Computed values

crystal & space group & system & lab value & functional & mean atomic volume [Å3/atom] \\
\hline
CdAl₄As₂P₂S & Pm & ε_biax = +1.5% in the (001) plane & - & r2SCAN & 23 \\
IrSn4 & Ccce & - & IrSn4 (I41/acd): volume = 22.66 Å³/atom (diffraction) & PET-OMat-S (machine-learned potential) & 24 \\
C₃H₅N₉ & P1̄ & ε_biax = -1.5% in the (001) plane & unstrained C3H5N9 (P-1): volume = 9.92 Å³/atom (150 K, diffraction) & r2SCAN+D3(BJ) & 9 \\
intermetallic Au₆PbBi & Pmm2 & - & - & HSE06 & 21 \\
ordered TiP₀.₅Sb₀.₅ & P6₃/mmc & uniaxially strained by -1% along [112̄0] & - & HSE06 & 18 \\
lutetium telluride (LuTe) & P6₃/mmc & - & LuTe (Fm-3m): volume = 26.48 Å³/atom (diffraction) & PBEsol & 26 \\
intermetallic MoRh₃Al₂ & P4/mmm & uniaxially strained by +0.75% along [001] & - & MACE-MPA-0 (machine-learned potential) & 14 \\
niobium silicide (Nb₃Si₂) & P4/mbm & external pressure of 15 GPa & - & MACE-MPA-0 (machine-learned potential) & 15 \\
75R-SiC & - & - & volume = 10.34 Å³/atom (diffraction) & GFN1-xTB (tight binding) & 11 \\
C₆N₄ & P2₁/c & - & - & r2SCAN+D3(BJ) & 15 \\
MgHg2ZnTe4 & P-4m2 & -0.5% uniaxial strain along [001] & - & r2SCAN & 33 \\
lanthanum osmium zinc carbide (LaOs₂Zn₂C) & P4/mmm & - & - & LDA & 15 \\
cadmium oxide (CdO) & Fm3̄m & ε_biax = -1.6% in the (001) plane & unstrained CdO (Fm-3m): volume = 12.94 Å³/atom (diffraction) & r2SCAN & 13 \\
Ba₂LuBiAu₂Te₆ & C2/m & - & - & PET-OMat-S (machine-learned potential) & 33 \\
NaMg₂AlSeS₃ & Cm & - & - & r2SCAN & 23 \\
CuGe₂As₃ & Cc & external pressure of 2 GPa & - & SOGGA & 21 \\
lead cadmium telluride (Pb₃CdTe₄) & R3̄m & ε_biax = -2.4% in the (0001) plane & - & PBEsol & 31 \\
K4AuCuAsP & Cm & - & - & PET-OMat-S (machine-learned potential) & 29 \\
LaAuSe2 & Pnnm & - & - & PBEsol & 27 \\
ErSBr & Pmmn & - & - & PET-OMat-S+D3(BJ) (machine-learned potential) & 28 \\
MgPb₃Se₂Te₂ & R3m & - & - & r2SCAN & 30 \\
strontium magnesium iridium silicide (SrMg₂Ir₄Si₄) & I4̄2m & - & - & MS0 & 18 \\
intermetallic Au₄MnGa & Cmmm & - & - & MACE-MPA-0 (machine-learned potential) & 17 \\
sodium beryllium arsenide (NaBe₄As₃) & P4/mmm & - & - & PET-OMAD-S (machine-learned potential) & 16 \\